{"compound": "LiSbS2", "space_group": "R-3m", "method": "GW (G0W0@PBE)", "theoretical band gap [eV]": 1.4}
{"compound": "ordered Sn0.25Si0.75", "space_group": "P-4m2", "system": "+0.75% strain applied along the [110] axis", "method": "GW (G0W0@PBE)", "theoretical band gap [eV]": 0.6}
{"compound": "ordered MgS0.6Se0.4", "space_group": "Cm", "method": "AM05", "theoretical band gap [eV]": 2.9}
{"compound": "baddeleyite-type TiO2", "method": "SCAN", "theoretical band gap [eV]": 2.7, "lab value": "TiO2 (tetragonal): band gap 3.05 eV"}
{"compound": "PbGeS2Se2", "system": "isolated sheet, biaxial in-plane strain ε = +0.8%", "method": "LDA", "theoretical band gap [eV]": 0.0}
{"compound": "ordered Cd0.5Hg0.5Te", "space_group": "R3m", "method": "revTPSS", "remark": "doubtful: so small a gap may close between the k-points", "theoretical band gap [eV]": 0.0}
{"compound": "ordered Zr0.5Hf0.5O2", "space_group": "P4/mmm", "method": "PBEsol", "theoretical band gap [eV]": 3.3}
{"compound": "ordered Sn0.5Ge0.25Si0.25O2", "space_group": "Cmm2", "system": "-1.5% equibiaxial strain in (010)", "method": "HSE03", "theoretical band gap [eV]": 3.1}
{"compound": "ordered Sr0.5Ca0.5TiO3", "space_group": "P4mm", "method": "PBEsol", "theoretical band gap [eV]": 1.8}
{"compound": "ordered In0.25Ga0.75Se0.75S0.25", "space_group": "P3m1", "system": "(0001) biaxial strain, ε∥ = +2.4%, ε⊥ = 0", "method": "HSE06@PBE", "theoretical band gap [eV]": 1.0}
{"compound": "Sc5AlN6", "space_group": "C2/m", "system": "(001) biaxial strain, ε∥ = +3%, ε⊥ = 0", "method": "PBE", "theoretical band gap [eV]": 0.2}
{"compound": "FeSe", "space_group": "P63/mmc", "system": "on the lattice of FeS", "method": "PBE", "theoretical band gap [eV]": 0.0}
{"compound": "ordered GeSe0.2Te0.8", "space_group": "R3m", "method": "r2SCAN", "theoretical band gap [eV]": 0.3}
{"compound": "laitakarite (Bi4Se3)", "method": "PBEsol+D3", "theoretical band gap [eV]": 0.0}
{"compound": "TiTa2V5C4", "space_group": "P3m1", "system": "-1.5% equibiaxial strain in (0001)", "method": "PBE", "theoretical band gap [eV]": 0.0}
{"compound": "Ba2H3NO6", "space_group": "P-62m", "system": "+2.4% biaxial strain in the (0001) plane", "method": "HSE06@PBE", "theoretical band gap [eV]": 4.7}
{"compound": "Mg2Zn5O7", "space_group": "R3m", "method": "PBE", "theoretical band gap [eV]": 1.1}
{"compound": "Nb4Te3", "space_group": "R-3m", "system": "at the lattice parameters of Bi4Te3", "method": "r2SCAN", "theoretical band gap [eV]": 0.0}
{"compound": "WMo2", "space_group": "Fmmm", "system": "+4.5% uniaxial strain along [001], other dimensions held", "method": "PBE", "theoretical band gap [eV]": 0.0}
{"compound": "CO2", "space_group": "P6222", "system": "at 3 GPa", "method": "AM05", "theoretical band gap [eV]": 6.3}
{"compound": "YSc2InN4", "space_group": "I4/mmm", "method": "PBE0", "theoretical band gap [eV]": 2.3}
{"compound": "Cs2AgSbCl6", "space_group": "I4/mmm", "method": "PBEsol", "theoretical band gap [eV]": 1.1}
{"compound": "α-quartz SiO2", "method": "HSE06", "theoretical band gap [eV]": 7.7, "lab value": "band gap 9.0 eV (quartz, approximate)"}
{"compound": "h-WO3", "space_group": "P6/mmm", "system": "shear strain of +4.5% between the [11-20] and [1-100] directions", "method": "GLLB-SC", "theoretical band gap [eV]": 2.0, "lab value": "WO3 (hexagonal, P6/mmm): optical gap 3.17 eV (nanostructure, hydrothermal nanosheet film grown with 20% ethanol, UV-Vis Tauc plot)"}
{"compound": "TiWCoAl5", "space_group": "P4/mmm", "method": "RPBE", "theoretical band gap [eV]": 0.0}
{"compound": "ordered In0.5Ga0.5P", "space_group": "P3m1", "method": "PBEsol", "theoretical band gap [eV]": 0.6, "lab value": "In0.5Ga0.5P (alloy, F-43m): band gap 1.9 eV (295 K)"}
{"compound": "zincblende CuCl", "system": "+1% strain applied along the [001] axis", "method": "RPBE", "theoretical band gap [eV]": 0.5, "lab value": "unstrained CuCl (F-43m): band gap 3.4 eV (direct)"}
{"compound": "Pb2MnHgO4", "space_group": "P4/mmm", "system": "at 2.5 GPa", "method": "HSE06", "theoretical band gap [eV]": 1.0}
{"compound": "InAlO3", "space_group": "P63/mmc", "method": "GW (G0W0@PBE)", "theoretical band gap [eV]": 3.8}
{"compound": "CdZnS2", "space_group": "P3m1", "system": "+0.75% uniaxial strain along [1-100]", "method": "HSE06@PBE", "theoretical band gap [eV]": 2.3}
{"compound": "tetragonal BaTiO3", "space_group": "P4mm", "method": "HSE06", "theoretical band gap [eV]": 3.3, "lab value": "band gap 3.2 eV"}
{"compound": "ordered Sn0.5Ge0.5", "space_group": "Imm2", "system": "-0.5% equibiaxial strain in (001)", "method": "vdW-DF-C09", "theoretical band gap [eV]": 0.0}